DFT results

| Compound | Space group | Case | Method | Remark | Result | experiment |
|---|---|---|---|---|---|---|
| orthorhombic LiNi2As2 | No. 69 | - | r2SCAN | - | theoretical band gap 0.0 eV | - |
| 1T-NbSe2 | No. 164 | - | BEEF-vdW | - | frequency of the lowest Γ-point optical mode (negative values denote imaginary frequencies) 141.1 cm-1 | - |
| MgCN2 | R-3m | -1% uniaxial strain along [0001] | PBEsol | - | volume per atom 11 Å³/atom | - |
| rhombohedral GeBi2Te4 | No. 166 | -1.5% uniaxial deformation along [0001], cell otherwise fixed | DD-PBE0+SOC | doubtful: the gap is so narrow that the bands may be crossed or inverted | theoretical band gap 0.1 eV | unstrained GeBi2Te4 (R-3m): band gap 0.2 eV |
| rhombohedral MgInAlO4 | No. 160 | - | TASK | - | hole conductivity effective mass (directional harmonic mean) 2.653 m_e | - |
| TiTa2W3N6 | P3m1 | - | HSE06 | - | heat of formation -0.7 eV/atom | - |
| P2Te3 | C2/m | - | rVV10 | - | volume per atom 28 Å³/atom | - |
| cubic Na2PdH6 | No. 225 | - | r2SCAN+SOC | doubtful: it includes the strain energy of another functional's geometry | heat of formation -0.3 eV/atom | - |
| KAg2PSe4 | I-42m | - | LDA | doubtful: the gap is so narrow that the bands may be inverted | hole conductivity effective mass (directional harmonic mean) 0.521 m_e | - |
| NaCl-type BaTe | - | - | revPBE0 | - | theoretical band gap 3.1 eV | - |
| trigonal CsK2F3 | No. 164 | - | HSE06 | - | D_calc 3.373 g/cm3; mean nearest-neighbour distance 2.768 Å; cell parameter a 3.952 Å; c lattice constant 9.759 Å; average of the 6 shortest interatomic distances from the F site 2.806 Å | - |
| Na2B2ZrO6 | R-3m | - | TASK | - | electron effective mass 1.24 m_e | - |
| Zn2Pb3Te5 | I-4m2 | - | r2SCAN | - | electron effective mass 1.17 m_e | - |
| rhombohedral Y2In2GaN5 | No. 166 | - | r2SCAN | - | volume per atom 13 Å³/atom | - |
| Mg2NbPd3 | P4/mmm | - | MACE-MPA-0 (machine-learned potential) | - | B0 118 GPa | - |
| tetragonal ordered GaAs0.25P0.5Sb0.25 | No. 82 | - | PET-OMat-S (machine-learned potential) | - | longitudinal wave velocity of the polycrystalline aggregate 4.954 km/s; S-wave velocity of the polycrystalline material 2.948 km/s; elastic-constant Debye temperature TD 338.6 K | - |
| tetragonal Fr2NaGaClF5 | No. 107 | - | r2SCAN | doubtful | hole conductivity effective mass (directional harmonic mean) 1.092 m_e | - |
| hexagonal W4VN5 | No. 187 | - | WC | - | electronic density of states near the Fermi level (within about 0.2 eV) 0.451 states/eV per atom | - |
| orthorhombic ordered Mg0.25Cd0.75Se0.5Te0.5 | No. 38 | - | HSE12 | - | elastic-constant Debye temperature TD 185.4 K | - |
| orthorhombic B2NP | No. 31 | at 3 GPa | PBEsol+D3(BJ) | - | volume per atom 8 Å³/atom | - |
| cubic IrNi7 | No. 225 | - | LDA (VWN) | - | net magnetization 0.5 μB/atom | - |
| rhombohedral Ba2SrMn2O8 | No. 166 | +1.5% biaxial strain parallel to (0001), zero out-of-plane strain | HSE12 | - | maximum local spin moment 1.671 μB; strain energy 3.452 meV/atom; mean in-plane normal stress in the tension-positive convention 2.369 GPa | - |
| Zn5S4Te | P3m1 | - | CAM-B3LYP | - | theoretical minimum vertical band gap 3.876 eV | - |
| trigonal V2MoS5Te | No. 156 | - | rVV10 | - | heat of formation -0.8 eV/atom | - |